DFT results

We ran PBE+D3 on an ordered Na1.5Li1.5Sb(11-20) slab (P3m1, no. 156) (thickness t = 10.1 Å) and found that its conduction band minimum below the vacuum level is 2.67 eV.
When the (11-20) surface of KHgAs (P63/mmc) (4.5 Å film) is calculated with PBE+D3, the conduction band minimum below the vacuum level is 1.75 eV.
When the (001) surface of rutile CrO2 (P42/mnm) (5.8 Å film) is calculated with DFT (PBE), the conduction band minimum below the vacuum level is 5.70 eV.
When the (110) facet of CdTe (cadmium telluride) (thickness t = 9.2 Å) is calculated with DFT (PBEsol), the conduction band minimum below the vacuum level is 3.83 eV. Experimentally, CdTe (zinc blende, F-43m) has an electron affinity of 4.3 eV.
We ran DFT (r2SCAN) on a 2D form of HfSTe (P63mc, no. 186) (2-layer) (remark: doubtful) and found that its conduction band minimum below the vacuum level is 5.32 eV.
We ran PBE+D3(BJ) on a 2D form of gamma-indium monoselenide (3-layer) and found that its conduction band minimum below the vacuum level is 4.71 eV. As measured, InSe (layered, R3m) has an electron affinity of 4.45 eV (few layers).
When a (110) film of CdO (about 9 Å thick, with Ni for the outermost Cd) is calculated with DFT (r2SCAN) (remark: doubtful), the conduction band minimum below the vacuum level is 5.07 eV.
When a ferroelectric orthorhombic zirconia(100) slab (thickness t = 10.5 Å) is calculated with DFT (LDA), the conduction band minimum below the vacuum level is 4.29 eV. As measured, ZrO2 (phase not stated) has an electron affinity of 2.4 eV.
We ran DFT (PBEsol) on a Ga3NPAs(010) slab (Cm, no. 8) (thickness t = 7.3 Å) and found that its conduction band minimum below the vacuum level is 3.86 eV.
We ran HSEsol on the (110) surface of zinc-blende AlP (F-43m) (3.9 Å film) and found that its conduction band minimum below the vacuum level is 3.55 eV.
We ran DFT (PBEsol) on the (010) surface of Rb2CaHfSe4 (C2/m) (4.0 Å film) and found that its conduction band minimum below the vacuum level is 2.58 eV.
We ran RPBE on a chalcopyrite copper aluminum diselenide(110) slab (thickness t = 6.0 Å) and found that its conduction band minimum below the vacuum level is 4.55 eV.
When a GeSi4C(11-20) slab (P3m1, no. 156) (thickness t = 3.6 Å) is calculated with DFT (r2SCAN), the conduction band minimum below the vacuum level is 4.47 eV.
We ran PBE0@PBE on a 2D form of 3R-molybdenum ditelluride (2-layer) (remark: doubtful) and found that its conduction band minimum below the vacuum level is 3.27 eV. In the lab, MoTe2 (P63/mmc) shows an electron affinity of 4.14 eV (film, 5.6 nm, UPS valence edge combined with the Tauc gap).
We ran DFT (r2SCAN) on a chalcopyrite silver aluminum selenide(110) slab (I-42d, no. 122) (thickness t = 8.5 Å) and found that its conduction band minimum below the vacuum level is 3.84 eV.
When a HfZr2S6(11-20) slab (P-3m1, no. 164) (thickness t = 7.0 Å) is calculated with DFT (r2SCAN), the conduction band minimum below the vacuum level is 4.73 eV.
We ran DFT (r2SCAN) on a chalcopyrite CuTlSe2(110) slab (thickness t = 4.1 Å) and found that its conduction band minimum below the vacuum level is 4.61 eV.
When a sheet of Bi2InSbS6 (Cm) (2 layers) is calculated with vdW-DF-cx (remark: doubtful), the conduction band minimum below the vacuum level is 5.34 eV.
When the (110) facet of InP (indium phosphide) (thickness t = 12.5 Å) is calculated with optB86b-vdW, the conduction band minimum below the vacuum level is 4.24 eV. In experiments on it, the electron affinity is 4.38 eV (single crystal, (110) face, photoelectric threshold minus gap).
When a 2D form of 2H-tungsten disulfide (P63/mmc, no. 194) (3-layer) is calculated with PW91, the conduction band minimum below the vacuum level is 4.05 eV. In the lab, WS2 (R3m) shows an electron affinity of 3.62 eV (film, 1 layer, inverse photoemission with UPS).
When an ilmenite zinc metastannate(0001) slab (thickness t = 19.1 Å) is calculated with PBEsol+D3(BJ), the conduction band minimum below the vacuum level is 5.37 eV.
When an ordered Cd0.5Zn0.5S0.5Se0.5(010) slab (Pmc21, no. 26) (thickness t = 21.1 Å) is calculated with DFT (r2SCAN), the conduction band minimum below the vacuum level is 4.15 eV.
When the (100) surface of HfSnO4 (P-421m) (9.7 Å film) is calculated with DFT (r2SCAN), the conduction band minimum below the vacuum level is 5.35 eV.
We ran HSE06@PBE on a 2D form of Bi2Te3 (bismuth telluride) (R-3m, no. 166) (3-layer) and found that its conduction band minimum below the vacuum level is 4.27 eV. As measured, Bi2Te3 (R-3m) has an electron affinity of 5.2 eV.
When the (100) surface of LiGaO2 (Pna21) (10.8 Å film) is calculated with hybrid DFT (HSE06), the conduction band minimum below the vacuum level is 3.21 eV.
We ran WC on a rock-salt calcium telluride(001) slab (Fm-3m, no. 225) (thickness t = 15.7 Å) and found that its conduction band minimum below the vacuum level is 2.74 eV. When CaTe (Fm-3m) is measured, the electron affinity is 3.53 eV (temperature dependence of conductivity and thermionic emission).
We ran BLYP on an ordered In0.5Ga0.5Te(11-20) slab (R-3m, no. 166) (thickness t = 4.2 Å) and found that its conduction band minimum below the vacuum level is 4.45 eV.
When a beta-gallium oxide(100) slab (thickness t = 6.1 Å) is calculated with rSCAN, the conduction band minimum below the vacuum level is 4.93 eV. Measurements on it find an electron affinity of 4 eV (single crystal, (100) face, photoemission spectroscopy).
We ran DFT (PBEsol) on an orthorhombic zinc silicon nitride(010) slab (thickness t = 9.4 Å) and found that its conduction band minimum below the vacuum level is 3.60 eV.
We ran PBE+D3(BJ) on a 2D form of ordered Hf0.75Ti0.25S2 (P2/m, no. 10) (2-layer) and found that its conduction band minimum below the vacuum level is 5.60 eV.
We ran PBE+D3(BJ) on a 2D form of NbOI2 (niobium oxide diiodide) (C2, no. 5) (1 monolayer) and found that its conduction band minimum below the vacuum level is 4.42 eV.
We ran PBE0@PBE on a 2D form of β-gallium selenide (P63/mmc, no. 194) (3-layer) and found that its conduction band minimum below the vacuum level is 3.35 eV. Experimentally, GaSe (phase not stated) has an electron affinity of 3.35 eV.